Simulation summary

SbSiTe3 (space group R-3) | PBEsol | average volume per atom 31.2 Å³/atom
Y4TiN5 (space group I4/mmm) | r2SCAN | average volume per atom 13.7 Å³/atom
PdAg7 (space group Fm-3m) | r2SCAN | average volume per atom 16.9 Å³/atom
ThMg4Rh2 (space group P42/mnm) | r2SCAN | average volume per atom 20.4 Å³/atom
stannite CuZn2GaS4 | r²SCANh | average volume per atom 19.1 Å³/atom; vs experimental value: volume = 19.03 Å³/atom (299 K, diffraction)
thulium aluminum garnet (Tm3Al5O12) | HSE06+D3 | average volume per atom 10.3 Å³/atom
NbAs2 (space group C2/m) | r2SCAN | average volume per atom 18.2 Å³/atom; vs experimental value: volume = 18.01 Å³/atom (295 K, diffraction)
NdBiO3 (space group R3c) | r2SCAN | average volume per atom 16.9 Å³/atom